{"formula": "K4La3PuS8", "sg": "R-3m", "xc": "r²SCAN+rVV10", "theoretical bandgap [eV]": 0.96}
{"formula": "Ca3Ni2O6", "sg": "#139", "xc": "DFT-HSE06", "theoretical bandgap [eV]": 0.00}
{"formula": "Sm4Mo4O11", "sg": "#55", "xc": "DFT-HSE06", "remark": "In HSE06's run a moment on Mo fell from 1.31 to 0.00 μB. In many like cases that we examined, a state that kept its moment lay lower in HSE06, so this gap may be a higher state's, and far off; 4f levels left out", "theoretical bandgap [eV]": 0.71}
{"formula": "GdNi2O4", "sg": "#15", "xc": "DFT-HSE06", "theoretical bandgap [eV]": 2.32}
{"formula": "C7H8S3", "sg": "#19", "xc": "DFT-HSE06", "theoretical bandgap [eV]": 4.42}
{"formula": "C24H20Cl2O2", "sg": "#2", "xc": "DFT-HSE06", "theoretical bandgap [eV]": 3.42}
{"formula": "Ni2GaO2(BO3)", "sg": "Pbam", "xc": "DFT-HSE06", "theoretical bandgap [eV]": 4.69}
{"formula": "Bi7Ru3O18", "sg": "#8", "xc": "DFT-r2SCAN", "theoretical bandgap [eV]": 0.38}
{"formula": "CoIr5", "sg": "#65", "xc": "DFT-r2SCAN", "theoretical bandgap [eV]": 0.00}
{"formula": "Ca5ZnPb3", "sg": "#193", "xc": "DFT-r2SCAN", "theoretical bandgap [eV]": 0.00}
{"formula": "Y4MgZn", "sg": "#123", "xc": "DFT-r2SCAN", "theoretical bandgap [eV]": 0.00}
{"formula": "Li2AgVS4", "sg": "#111", "xc": "DFT-HSE06", "theoretical bandgap [eV]": 2.35}
{"formula": "In2USnCl8", "sg": "#2", "xc": "DFT-HSE06", "theoretical bandgap [eV]": 2.37}
{"formula": "FrNdCdSe3", "sg": "#63", "xc": "DFT-HSE06", "remark": "4f levels left out", "theoretical bandgap [eV]": 2.87}
{"formula": "NiOTe", "sg": "#129", "xc": "DFT-HSE06", "theoretical bandgap [eV]": 0.00}
{"formula": "NaHg2TcO4", "sg": "I-4m2", "xc": "r²SCAN+rVV10", "theoretical bandgap [eV]": 1.74}
{"formula": "TaTe2", "sg": "#187", "observed": "TaTe2 (C2/m): band gap 0 eV (metallic, no gap)", "xc": "DFT-HSE06", "theoretical bandgap [eV]": 0.00}
{"formula": "Bi3GaSe6", "sg": "Cmc21", "xc": "r²SCAN+rVV10", "theoretical bandgap [eV]": 1.12}
{"formula": "BaAl2GeS6", "sg": "#1", "xc": "DFT-HSE06", "theoretical bandgap [eV]": 3.88}
{"formula": "BaCaBe2(BO3)2F2", "sg": "P-3c1", "xc": "DFT-HSE06", "theoretical bandgap [eV]": 7.87}
{"formula": "GdCrOS2", "sg": "#12", "xc": "DFT-r2SCAN", "theoretical bandgap [eV]": 0.83}
{"formula": "Y5Au", "sg": "C2/m", "xc": "DFT-r2SCAN", "theoretical bandgap [eV]": 0.00}
{"formula": "VWFe4", "sg": "#164", "xc": "DFT-r2SCAN", "theoretical bandgap [eV]": 0.00}
{"formula": "GeO2", "sg": "I41/amd", "observed": "GeO2 (rutile, P42/mnm): band gap 4.68 eV", "xc": "DFT-HSE06", "theoretical bandgap [eV]": 4.49}